Simulation summary

Co4 Mn1 Sn2 Ti1 (No. 129)
functional: PBEsol
mean atomic volume: 13.2 A^3/atom

Bi1 Mn2 Na3 O6 (No. 5), +2.25% equibiaxial strain in (001)
functional: r2SCAN
mean atomic volume: 12.6 A^3/atom

As1 S3 Tl3 (No. 160), +1.6% equibiaxial strain in (0001)
functional: SevenNet-0 (machine-learned potential)
remark: doubtful: it relaxed to a cell whose proportions differ from the given one's by over 8%
mean atomic volume: 29.9 A^3/atom
measured: unstrained As1 S3 Tl3 (R3m): volume 26.41 Å³/atom (diffraction)

Al3 As6 Ga4 In1 Sb2 (No. 8)
functional: r2SCAN
mean atomic volume: 25.0 A^3/atom